First-principles data

Within DFT-r2SCAN, Mn<sub>3</sub>Al<sub>2</sub>Te<sub>6</sub> (manganese aluminum telluride) in No. 163 is found to have a formation energy of -0.4 eV/atom. Ta<sub>2</sub>SiTe<sub>4</sub> in No. 14 was studied in r2SCAN+rVV10, where its formation energy equals -0.4 eV/atom. Tl<sub>2</sub>BaLa<sub>2</sub>O<sub>7</sub> (thallium barium lanthanum oxide) in No. 136 was studied in DFT-r2SCAN, where its formation energy equals -2.3 eV/atom. Within r2SCAN+rVV10, Cu2MgSiSe4 in I-42m is found to have a formation energy of -0.6 eV/atom. Ba<sub>24</sub>IrSb<sub>7</sub>B<sub>8</sub>O<sub>24</sub> in No. 164 was studied in HSEsol, where its formation energy equals -2.4 eV/atom. Within DFT-r2SCAN, AgPt<sub>3</sub>O<sub>4</sub> (silver platinum oxide) in No. 223 is found to have a formation energy of -0.5 eV/atom. Within DFT-r2SCAN, Zr<sub>4</sub>SiCN<sub>4</sub> in No. 186 is found to have a formation energy of -1.5 eV/atom. Within DFT-r2SCAN, Ga<sub>3</sub>RhO<sub>6</sub> (gallium rhodium oxide) in No. 8 is found to have a formation energy of -1.8 eV/atom. Within PBE0, Ca<sub>24</sub>Mg<sub>7</sub>PdO<sub>32</sub> (calcium magnesium palladium oxide) in No. 12 is found to have a formation energy of -2.8 eV/atom. Within DFT-r2SCAN, CoCdGe (cobalt cadmium germanide) in No. 129 is found to have a formation energy of 0.1 eV/atom. Ti<sub>2</sub>Ba<sub>2</sub>Si<sub>2</sub>O in No. 139 was studied in DFT-r2SCAN, where its formation energy equals -1.2 eV/atom. Sr4Al6O13 in I-43m was studied in r2SCAN+rVV10, where its formation energy equals -3.3 eV/atom. Within r2SCAN+rVV10, CsLaS<sub>2</sub> (cesium lanthanum sulfide) in No. 194 is found to have a formation energy of -2.2 eV/atom. Within r2SCAN+rVV10, GeS2 in I-4 is found to have a formation energy of -0.4 eV/atom. In the lab, GeS2 (P21/c) shows a formation enthalpy of -125 kJ/mol (at 298 K, by fluorine bomb calorimetry). Within DFT-r2SCAN, Sc7TiAs8 in Fm-3m is found to have a formation energy of -1.5 eV/atom. Within r2SCAN+U, LiY<sub>11</sub>W<sub>12</sub>O<sub>48</sub> (lithium yttrium tungsten oxide) in No. 8 is found to have a formation energy of -2.8 eV/atom. Within DFT-r2SCAN, rock-salt chromium monocarbide is found to have a formation energy of 0.1 eV/atom. C<sub>3</sub>H<sub>10</sub>PO<sub>3</sub>N in No. 4 was studied in r2SCAN+rVV10, where its formation energy equals -0.7 eV/atom. LaCu<sub>3</sub>Se<sub>3</sub> (lanthanum copper selenide) in No. 62 was studied in HSE06+D3, where its formation energy equals -1.0 eV/atom. Within DFT-r2SCAN, Zn<sub>4</sub>PS<sub>2</sub>Br in No. 31 is found to have a formation energy of -0.8 eV/atom. Within r2SCAN+rVV10, TiS<sub>5</sub> (titanium sulfide) in No. 63 is found to have a formation energy of -0.7 eV/atom. Within r2SCAN+rVV10, Zn<sub>2</sub>NCl in No. 33 is found to have a formation energy of -0.7 eV/atom. Within DFT-r2SCAN, Sr<sub>4</sub>Hf<sub>5</sub>N<sub>9</sub> (strontium hafnium nitride) in No. 11 is found to have a formation energy of -1.6 eV/atom. Within r2SCAN+U, MnMgTeO<sub>6</sub> in No. 149 is found to have a formation energy of -1.9 eV/atom.